According to HSE06, orthorhombic Cu2CdSiTeS3 [Pmn2_1] has a calculated smallest valence-to-conduction band separation at the same k-point of 1.78 eV and a calculated fundamental gap including spin–orbit effects of 1.59 eV.
According to r2SCAN+U, olivine FePO4 [Pnma] has a calculated band gap of 2.75 eV.
At the r²SCAN level, rhombohedral CaMg2Ni9 [R-3m] shows a D_calc of 6.54 g cm⁻³, an energy relative to the most stable decomposition products of -2 meV per atom, an atomization energy per atom of 4.07 eV per atom and a density of states at the Fermi energy of 0.75 per eV per atom.
According to r2SCAN+rVV10, orthorhombic Sr3Pd4As4 [Immm] has a cell volume per atom of 21.4 Å^3/atom.
At the r2SCAN+rVV10 level, trigonal Mo2TeS3 [P3m1] shows a G of 38 GPa and a tensile modulus of 92 GPa.
At the r2SCAN+U level, orthorhombic MgW2O6 [Pmn2_1] shows a maximum magnetic moment on an individual atom of 0.40 μB and a spontaneous magnetization of 0.00 T.
According to r2SCAN+DMFT at 600 K with a fixed double counting, paramagnetic, hexagonal Y2OsGa3 [P6_3/mmc] has a band gap of the paramagnetic state from DMFT of 0.0 eV, a mass renormalisation factor within DMFT of 1.03, a γ_DMFT per f.u. of 4.9 mJ/(mol K²), a largest equal-time local moment along one axis in DMFT of 1.52 μB and a maximum persistent local moment μ_loc (one Cartesian component, paramagnetic DMFT) of 0.08 μB.
According to r²SCAN, trigonal MnCoCuGe2 [P3m1] has a cell volume per atom of 14.1 Å^3/atom.
At the r2SCAN+rVV10 level, orthorhombic InAsTe [Pnma] shows a cell volume per atom of 30.2 Å^3/atom.
According to r²SCAN, the cubic Co8N(100) surface [Fm-3m] has an E_surf of 2.08 J/m2.
According to PBEsol, the (114) surface of Pd4InSi [Pnma] has a work function of 4.82 eV.
Experiment gives LuRh (Pm-3m) a volume of 18.53 Å³/atom (diffraction). At the r²SCAN level, LuRh [Pm-3m] shows a cell volume per atom of 18.6 Å^3/atom.